Calculated properties

crystal	space group	system	theory	result	experiment
GeMoSi	P3$_{2}$12, trigonal	-	DFT (r2SCAN)	pressure coefficient of the highest zone-center phonon frequency 2.66 cm⁻¹ per GPa; mode Grüneisen parameter of the highest-frequency zone-center phonon 1.47; pressure derivative of the highest Raman-active phonon frequency 2.66 cm⁻¹ per GPa; lowest mode Grüneisen parameter among Γ-point phonons above 50 cm⁻¹ 0.88; hydrostatic bulk modulus 197 GPa; maximum phonon frequency ω$_{max}$ at the Gamma point (no NAC) 356 1/cm	-
Ag$_{2}$MgS$_{4}$Sn	P$\bar{4}$2m, tetragonal	-	r²SCAN+rVV10	ε$_{s}$ 8.4	-
Au$_{4}$Pd	C2/m, monoclinic	-	DFT (r2SCAN)	volumetric mass density 17.35 g/cm^3; energy relative to the most stable decomposition products 18 meV atom⁻¹; cohesive energy of the solid 3.61 eV atom⁻¹; density of states at the Fermi level 0.27 per eV per atom	-
Tm2Te3	Fddd	-	Meep, on r²SCAN+rVV10 with the gap of HSE06	polarization extinction ratio (PER) of the wire grid at 193 nm 25.0 dB; pass-axis transmittance of the wire grid at 193 nm 29 %	-
AlB$_{2}$O$_{6}$Sb	R$\bar{3}$, rhombohedral	-	r²SCAN, of the electrons alone, at long wavelengths	optical birefringence 0.126; index of refraction (n) 2.035	-
Ca$_{3}$Mo$_{2}$O$_{7}$	Cc, monoclinic	-	r²SCAN+U	K$_{0}$ 155 GPa	-
CaO$_{3}$Sn$_{2}$	Pnma, orthorhombic	-	strained cells' stresses (r²SCAN)	longitudinal elastic constant supplied to AMSET 77 GPa	-
BeCd$_{4}$S$_{5}$	I$\bar{4}$, tetragonal	(310) facet	r²SCAN+rVV10	surface energy γ 0.77 J/m2	-
chalcopyrite-type BeP$_{2}$Si	-	(211) facet	DFT (r2SCAN)	surface energy γ 1.28 J/m2	-
Rh2SnSi	Pmmn	-	DFT (r2SCAN)	RMS Fermi velocity v$_{F}$,rms 8.02 10⁵ m/s	-
Ti3GaC	Pm-3m	-	DFT (r2SCAN)	calculated VBM–CBM gap 0.00 eV	-
SbSn$_{4}$Te$_{3}$	R$\bar{3}$m, rhombohedral	-	r²SCAN+rVV10	formation energy per atom -0.20 eV atom⁻¹	-
cadmium sulphide	P6$_{3}$mc, hexagonal	-	DFT (r2SCAN)	formation energy per atom -0.81 eV atom⁻¹	CdS (greenockite, P63mc): formation enthalpy -161.9 kJ/mol (298.15 K)
Ag$_{2}$GeMgS$_{4}$	I$\bar{4}$, tetragonal	-	ensemble Monte Carlo (on r²SCAN's valleys corrected by HSE06)	average electron velocity over the first 50 nm at 100 kV/cm 1.91 10⁷ cm/s; v$_{drift}$ (electrons, F = 100 kV/cm) 1.43 10⁷ cm/s	-
LiGaO2	Pna21	-	Boltzmann equation in r²SCAN+rVV10	r2SCAN BTE coherent share of κ$_{lat}$ at 300 K 0.87 %; highest-to-lowest directional ratio of lattice thermal conductivity κ$_{l}$ at 300 K obtained by solving the BTE with r2SCAN force constants 1.19; smallest eigenvalue of the κ$_{L}$ tensor at 300 K (r2SCAN-BTE) 21.06 W/m·K; average phonon linewidth-to-frequency ratio at 300 K from the Boltzmann transport equation with r2SCAN 0.84 %; r2SCAN BTE lattice thermal conductivity at 300 K, averaged over x, y and z 23.12 W/m·K	thermal conductivity 17 W/(m K) (single crystal, 295 K, 3-omega)
Y3AlSe6	Cmc21	-	DFT (r2SCAN)	clamped-ion permittivity ε$_{∞}$ computed with the r2SCAN functional 6.63	-